Computed values

When ordered Zr$_{0.25}$Ti$_{0.75}$O$_2$ (space group C222) (uniaxially strained by -3% along [001]) is calculated with GFN1-xTB (tight binding) (remark: doubtful), the mean electron mass is 1.24 m_e.
When ZrW2N3 (space group P-3m1) is calculated with PET-OMAD-S (machine-learned potential) (remark: without LO-TO splitting), the top optical phonon is 615 cm-1.
When Ta$_2$WMoSe$_8$ (space group Imm2) is calculated with SevenNet-0 (machine-learned potential) (remark: doubtful: it includes the strain energy of another functional's geometry), the energy of formation is -0.73 eV/atom.
We ran DFT (r2SCAN) on ordered Hf$_{0.25}$Zr$_{0.75}$C (space group Pm$\bar{3}$m) (uniaxially strained by -2% along [111]) and found that its density of states within about 0.2 eV of the Fermi level is 0.106 states/eV per atom, its energy relative to the unstrained cell is 6.726 meV/atom and its uniaxial stress, positive in tension is -8.288 GPa.
We ran PBE+U on NaSrCrO$_3$ (space group Cmce) and found that its net moment is 0.50 μB/atom.
When RbFeCl3 (space group P6_3/mmc, No. 194) (biaxially strained by +1% in the (0001) plane) is calculated with MACE-MPA-0 (machine-learned potential), the volume is 26.8 Å³/atom.
We ran PBEsol+D3(BJ) on 8H-ZnS (space group P6$_3$mc) (-4.5% (0001) biaxial strain) and found that its energy relative to the unstrained cell is 42.53 meV/atom and its mean in-plane stress, positive in tension is -8.120 GPa.
We ran DFT (r2SCAN) on ordered Hf$_{0.2}$Zr$_{0.8}$O$_2$ (space group R$\bar{3}$m) (at a pressure of 15 GPa) and found that its volume is 10.4 Å³/atom.
We ran PET-OMat-S (machine-learned potential) on YSc2N3 (space group C2/m) (+1.5% uniaxial strain along [010]) and found that its energy relative to the unstrained cell is 2.701 meV/atom and its uniaxial stress, positive in tension is 4.586 GPa.
We ran DFT (PBEsol) on a 2D slab of Sc$_2$SeTe$_2$ and found that its mean in-plane Young's modulus of the sheet is 70.95 N/m.
We ran DFT (r2SCAN) on NbWO4 (space group Cmmm) (-0.8% uniaxial strain along [100]) and found that its energy relative to the unstrained cell is 1.382 meV/atom and its uniaxial stress, positive in tension is -4.850 GPa.
When Sc$_2$GaAlO$_6$ (space group Cm) (using the In$_2$GaAlO$_6$ cell parameters) is calculated with DFT (r2SCAN), the mean electron mass is 0.58 m_e.
We ran DFT-LDA on SnSi$_3$C$_2$Ge$_2$ (space group P3m1) and found that its density of states within about 0.2 eV of the Fermi level is 0.093 states/eV per atom.
We ran rev-vdW-DF2 on matlockite-type BiOBr (uniaxially strained by -0.75% along [100]) (remark: without LO-TO splitting) and found that its top optical phonon is 452 cm-1.
When Zr$_5$Al$_2$C$_3$ (space group R$\bar{3}$m) (uniaxially strained by +3% along [11$\bar{2}$0]) is calculated with optB88-vdW, the density of states within about 0.2 eV of the Fermi level is 0.305 states/eV per atom.
We ran DFT (PBEsol) on MgCd$_5$Se$_3$Te$_3$ (space group P3m1) (uniaxially strained by -0.5% along [0001]) and found that its lattice constant a is 4.449 Å, its lattice constant c is 21.65 Å, its density is 5.398 g/cm³, its mean distance to the nearest neighbour is 2.693 Å, its shortest distance from Se to its first shell of neighbours is 2.628 Å and its longest distance from Se to its first shell of neighbours is 2.681 Å.
We ran HSE06@PBE on Sn$_2$F$_3$I (space group Cmcm) (uniaxially strained by -0.5% along [100]) and found that its calculated smallest direct gap is 3.176 eV.
As measured, CdSnO3 (phase not stated) has a bulk modulus of 185 GPa. We ran MACE-MPA-0 (machine-learned potential) on CdSnO3 (space group R32) and found that its bulk modulus is 138 GPa.
We ran GW (G₀W₀@PBE) on Ga4TeSeS2 (space group P3m1) and found that its calculated band gap is 1.25 eV.
When Lu$_2$InGaO$_6$ (space group P$\bar{6}$m2) is calculated with DFT (PBEsol), the hole mass (harmonic mean over directions) is 1.217 m_e.
Experiment gives LaNbO4 (monoclinic fergusonite, C2/c) a band gap of 4.35 eV (powder, UV-vis diffuse reflectance). When LaNbO4 (space group I41/a) is calculated with r2SCAN+D3(BJ)-ATM, the calculated smallest direct gap is 4.766 eV.
When Pd$_2$MnNiO$_4$ (space group C2/m) is calculated with DFT (r2SCAN), the net moment is 0.62 μB/atom.
When Ni3CuAl2 (space group P-6m2) is calculated with DFT (PBE), the density of states within about 0.2 eV of the Fermi level is 0.487 states/eV per atom.
When ordered Ta$_{1.5}$Nb$_{0.5}$O$_5$ (space group Amm2) is calculated with HSE06@PBE, the calculated band gap is 4.64 eV.